First-principles data

| formula | symmetry | case | functional | remark | result | experiment |
|---|---|---|---|---|---|---|
| AlC₂GeW₄ | P6̄m2 | - | PET-OMat-S (machine-learned potential) | - | volume per atom 13.5 Å³ per atom | - |
| As₄BaCaCu₈ | C2/m | - | MACE-MPA-0 (machine-learned potential) | - | volume per atom 18.1 Å³ per atom | - |
| C₈H₆Se₂ | P2₁/c | pressurized to 2 GPa | r2SCAN+D3(BJ) | - | volume per atom 10.7 Å³ per atom | - |
| Mo3Te4 | R-3 | +1.6% biaxial strain in the (11-20) plane, other dimensions held | hybrid DFT (HSE06) | - | computed band-gap energy 0.00 eV | unstrained Mo3Te4 (hR15, R-3): band gap = 0 eV (a metal, no gap) |
| KSbSr | P4/nmm | - | hybrid DFT (HSE06) | - | computed minimum direct band gap 1.847 eV; median optical transition energy 3.875 eV | - |
| Sr2LiAuO4 | P4/mmm | - | hybrid DFT (HSE06) | - | computed minimum direct band gap 3.042 eV | - |
| Ni4Cu3Zn | I4/mmm | - | MACE-MPA-0 (machine-learned potential) | - | incompressibility 154 GPa | - |
| BaCa₂FInO₄ | I4/mcm | - | SevenNet-0 (machine-learned potential) | - | second-order elastic constant C44 38.80 GPa; Voigt-Reuss-Hill Poisson ratio ν_VRH 0.275; longitudinal sound velocity v_l (polycrystalline) 5.218 km/s; transverse sound velocity v_t of the polycrystalline aggregate 2.907 km/s; Debye temperature (elastic) 387.9 K | - |
| Hf₃O₁₈Y₄Zr₃ | Cm | - | MS2 | - | hole eff. mass (directional harmonic avg.) 1.332 m₀ | - |
| MoTe₈VW₂ | P3m1 | - | rev-vdW-DF2 | - | highest spin moment of any atom 0.855 μ_B | - |
| L12 Fe3Ga | Pm-3m | +0.75% uniaxial strain along [111] | DFT (r2SCAN) | - | density of states N(E) averaged over approximately E_F ± 0.2 eV 0.404 states/eV per atom; mean magnitude of the group velocity on the Fermi surface 3.584 10⁵ m/s; spin polarization ratio near the Fermi energy -39.11 %; highest spin moment of any atom 2.581 μ_B; E_strained − E_unstrained 0.318 meV atom⁻¹; stress along the uniaxial loading direction (positive for tension) 2.209 GPa | unstrained Fe3Ga (Fm-3m): ordered moment = 2.18 μB (for Fe, 298 K, site D) |
| Ge₂HfO₆Sr | F4̄3m | - | hybrid DFT (HSE06) | doubtful | hole eff. mass (directional harmonic avg.) 1.268 m₀ | - |
| LuScSi | I4/mmm | -3% equibiaxial strain in (001) | LAK | - | computed band-gap energy 0.00 eV | - |
| Hf₃Ir | Pm3̄n | - | DFT-PBEsol | - | volume per atom 18.6 Å³ per atom | - |
| La2NiCu | Amm2 | +2.25% shear strain between [100] and [001] | WC | - | density of states N(E) averaged over approximately E_F ± 0.2 eV 0.971 states/eV per atom; mean magnitude of the group velocity on the Fermi surface 2.837 10⁵ m/s; E_strained − E_unstrained 0.429 meV atom⁻¹; shear component of the stress tensor 0.384 GPa | - |
| In₃NSb₂ | Cm | - | hybrid DFT (HSE06) | - | computed band-gap energy 0.00 eV | - |
| AlW₃ | Immm | - | MS0 | - | density of states N(E) averaged over approximately E_F ± 0.2 eV 0.647 states/eV per atom; mean magnitude of the group velocity on the Fermi surface 4.182 10⁵ m/s | - |
| FeO₆Sc₃ | Cmc2₁ | spin polarisation off | DFT (r2SCAN) | - | ΔE relative to the FM-initialized calculation 2358 meV per Fe atom | - |
| RhNi3Cu3Al | R3m | - | PET-OMat-S (machine-learned potential) | - | lowest zone-center optical phonon frequency (negative if imaginary) 93.41 cm^-1 | - |
| Ba4GeTeIBr | Imma | Imma order with 100% unlike pairs | GW (G0W0 from HSE06) | doubtful: the k-mesh, or the interpolation on it, may be too coarse | computed band-gap energy 0.20 eV | - |
| Mo₂O₁₂Y₅ | C2/m | -1.5% uniaxial deformation along [100] | SevenNet-0 (machine-learned potential) | - | volume per atom 13.6 Å³ per atom | unstrained Mo2O12Y5 (C2/m): volume = 13.10 Å³/atom (diffraction) |
| CoGeIn₂O₆ | R3 | - | CHGNet 0.3.0 (machine-learned potential) | without LO-TO splitting | highest Γ-point phonon frequency 536 cm^-1 | - |
| C₁₃H₁₆Ru | P1̄ | pressurized to 6 GPa | optB88-vdW | - | computed band-gap energy 2.97 eV | - |
| CoV₅ | Cmmm | -0.75% equibiaxial strain in (001) | DFT (r2SCAN) | - | longest Co bond length in the first coordination shell 2.559 Å; out-of-plane strain normal to (001) 1.072 % | - |